Computed values

ordered Ta<sub>0.5</sub>Nb<sub>0.5</sub>Ru [P4/mmm], -1.2% (001) biaxial strain; PET-OMat-S (machine-learned potential); average volume per atom: 16 Å³ per atom
ordered Sc<sub>0.25</sub>Al<sub>0.75</sub>N [Pm]; PET-OMAD-S (machine-learned potential); energy per atom referenced to the Cm-ordered phase with 42% unlike pairs: -13.78 meV/atom
Sn2GeSe6, sheet, +1.5% biaxial strain in its plane; PET-OMat-S (machine-learned potential); lowest zone-center optical phonon frequency (negative if imaginary): 51.47 cm-1
ordered GaP<sub>0.75</sub>Sb<sub>0.25</sub> [Amm2]; PBE; arithmetic mean of the Voigt and Reuss shear moduli: 41.91 GPa; E<sub>VRH</sub>: 103.3 GPa; ν (Hill average): 0.232; Vickers hardness H<sub>V</sub> from an empirical formula: 6.328 GPa; polycrystalline P-wave velocity: 5.195 km/s; transverse acoustic velocity v<sub>T</sub> in polycrystalline form: 3.068 km/s
FeNaRb<sub>2</sub>F<sub>6</sub> [Fm-3m]; MACE-MPA-0 (machine-learned potential); lowest zone-center optical phonon frequency (negative if imaginary): 70.49 cm-1
CrTiHf<sub>2</sub>N<sub>4</sub> [P2/m], -1.5% (100) biaxial strain; PBE; average volume per atom: 10 Å³ per atom
Sn<sub>2</sub>CuPt [P-3m1], +2% biaxial strain in (0001), no Poisson relaxation; LDA; DOS within ~0.2 eV of E<sub>F</sub>: 0.379 states/eV per atom; mean Fermi speed: 9.129 10⁵ m/s; E(ε) − E(0): 11.00 meV/atom; mean in-plane normal stress in the tension-positive convention: 4.666 GPa
Pb2ZrTiO6 [Pmm2], +1% biaxial strain in the (100) plane, other dimensions held; r²SCAN; theoretical band gap E<sub>g</sub>: 2.7 eV
α-GaAsO<sub>4</sub> [P3<sub>1</sub>21], -3% (11-20) biaxial strain; LDA; direction-averaged hole mass m<sub>h</sub> (harmonic mean): 4.980 m0
VMnZn6 [P4/mmm], -1.6% biaxial strain in the (001) plane; PBEsol (remark: doubtful); average volume per atom: 13 Å³ per atom
R-Nb<sub>2</sub>O<sub>5</sub>, -1% (001) biaxial strain; PBE (remark: doubtful: the pseudopotential, basis or grid may have caused an error); unit-cell edge length a: 12.78 angstrom; b: 3.796 angstrom; c lattice constant: 4.069 angstrom; density: 4.474 g/cm³; mean NN distance: 1.839 angstrom; minimum distance from Nb to its nearest neighbors: 1.752 angstrom [measured: unstrained Nb2O5 (phase not stated): density = 4.47 g/cm³ (theoretical (fully dense))]
Ba [Im-3m]; PBE+D4; theoretical band gap E<sub>g</sub>: 0.0 eV [measured: band gap = 0 eV (bcc, a metal, no gap)]
ordered Sc<sub>0.5</sub>In<sub>0.5</sub>N [P4/mmm], -0.5% uniaxial deformation along [100]; PBEsol; E(ε) − E(0): 0.331 meV/atom; uniaxial normal stress (compression negative): -1.662 GPa
LaSi<sub>2</sub>NbO<sub>8</sub> [I-4m2]; MACE-MPA-0+D3(BJ) (machine-learned potential) (remark: without LO-TO splitting); maximum zone-center phonon frequency (no LO-TO splitting): 1006 cm-1
FeHoEuGe<sub>2</sub> [C2/m]; PBE+U (remark: 4f levels left out); theoretical E<sub>CBM</sub> − E<sub>VBM</sub> over the mesh k-points only (may exceed the true E<sub>g</sub>, taken as 0 if below 0.1 eV): 0.00 eV
ordered Zr<sub>0.5</sub>Hf<sub>0.5</sub>Si [Pmmm]; PBE; average volume per atom: 18 Å³ per atom
B2 RuHf [Pm-3m]; PBEsol; ΔE<sub>f</sub>: -0.8 eV/atom [measured: formation enthalpy = -183.6 kJ/mol, or -0.9514 eV/atom (calorimetry)]
β-SbO2 [C2/c]; PBE+D4; lowest zone-center optical phonon frequency (negative if imaginary): 81.25 cm-1
ferroelectric TaLiO<sub>3</sub>, +1.6% uniaxial deformation along [0001]; PBEsol; E(ε) − E(0): 1.862 meV/atom; uniaxial normal stress (compression negative): 3.567 GPa
Sc4YN5 [R-3m]; PET-OMAD-S (machine-learned potential); bulk modulus K: 195 GPa
PbB<sub>2</sub>SiO<sub>6</sub> [R-3]; PBEsol (remark: doubtful); direction-averaged hole mass m<sub>h</sub> (harmonic mean): 1.469 m0
LiPF6 [R-3]; HSE06@PBE; theoretical band gap E<sub>g</sub>: 10.1 eV
TaTiC [P3m1]; SevenNet-l3i5 (machine-learned potential) (remark: doubtful: the cell is unstable against strain in DFT); bulk modulus K: 170 GPa
zinc-blende Sn<sub>0.5</sub>Ge<sub>0.5</sub>; PET-OMat-S (machine-learned potential); arithmetic mean of the Voigt and Reuss shear moduli: 27.00 GPa; E<sub>VRH</sub>: 67.06 GPa; elastic stiffness coefficient c<sub>11</sub>: 67.46 GPa; elastic stiffness coefficient c<sub>12</sub>: 31.23 GPa; elastic stiffness coefficient c<sub>44</sub>: 35.28 GPa; ν (Hill average): 0.242
KAu3S2 [C2/m]; PBE; mean distance between the potassium site and the 12 closest atoms: 3.665 angstrom
CoMoW<sub>3</sub>Zr<sub>9</sub> [P6<sub>3</sub>/mmc]; PBE; largest atomic spin magnetic moment: 0.000 Bohr magnetons
Mo<sub>2</sub>W<sub>2</sub>S<sub>3</sub>Se<sub>5</sub> [P3m1], -3% biaxial strain in (0001), no Poisson relaxation; PBE+D3(BJ); electron effective mass m*: 0.45 m0
Sc2In3GaN6 [P4mm], +1.2% uniaxial strain along [001]; PBE; unit-cell edge length a: 3.238 angstrom; c lattice constant: 13.92 angstrom; density: 6.690 g/cm³; mean NN distance: 2.221 angstrom; minimum distance from Sc to its nearest neighbors: 2.121 angstrom; distance from scandium to the furthest atom in its first coordination sphere: 2.430 angstrom
In2Ga2SeTe3 [Fmm2], -2.25% biaxial strain in the (001) plane; PBE; average volume per atom: 30 Å³ per atom
wurtzite InP; LDA; theoretical E<sub>g</sub>^dir: 0.567 eV [measured: InP (P63mc): band gap = 1.42 eV (nanostructure, 300 K, photoluminescence)]
NaCl-type TlBr, in the TlI lattice; AM05; direction-averaged hole mass m<sub>h</sub> (harmonic mean): 0.516 m0 [measured: unstrained TlBr (cubic, Pm-3m): hole mass = 0.7 m_e (polaron)]
TaSSe [P-6m2]; LDA; average volume per atom: 20 Å³ per atom